Calculated properties

tetragonal ordered Sr0.5Ca0.5Se2 (space group P4/nbm, #125)
functional: HSE12s
calculated band-gap energy: 1.4 eV

rhombohedral S7SeSn3Ti (space group R3m, #160), +2% [0001] uniaxial strain, lateral dimensions fixed
functional: DFT-PBEsol
remark: doubtful
hole conductivity effective mass (directional harmonic mean): 0.865 m₀

hexagonal Co3Re (space group P6_3/mmc, #194), fixed ReIr3 cell
functional: LDA+SOC
remark: doubtful
DOS near EF (about ±0.2 eV): 1.314 states/eV per atom

anatase titanium dioxide (space group I4_1/amd, #141)
functional: GFN1-xTB (tight binding)
bulk elastic modulus: 126 GPa
measured: bulk modulus 179 GPa (anatase, single crystal, 298 K, high-pressure single-crystal X-ray diffraction)

trigonal GaLaN2 (space group P3_121, #152), under uniaxial strain of -2.4% in the [0001] direction
functional: DFT-HSE06
electron effective mass m*: 0.98 m₀

Cd3HgSe4 (space group R3m)
functional: DFT-PBEsol
Voigt–Reuss–Hill shear modulus: 15.02 GPa
E_Hill: 41.10 GPa
elastic stiffness c11: 77.00 GPa
elastic stiffness c12: 41.91 GPa
elastic stiffness c13: 36.90 GPa
elastic stiffness c33: 80.88 GPa

orthorhombic S4Se4TaW3 (space group Imm2, #44), -0.8% biaxial strain parallel to (010)
functional: HISS
calculated band-gap energy: 0.0 eV

monoclinic ordered Ta1.5Nb0.5O5 (space group Cm, #8), at 8 GPa
functional: GW (G0W0 from PBEsol)
remark: doubtful: the cell's symmetry or starting geometry may have kept it from a lower structure
calculated band-gap energy: 4.0 eV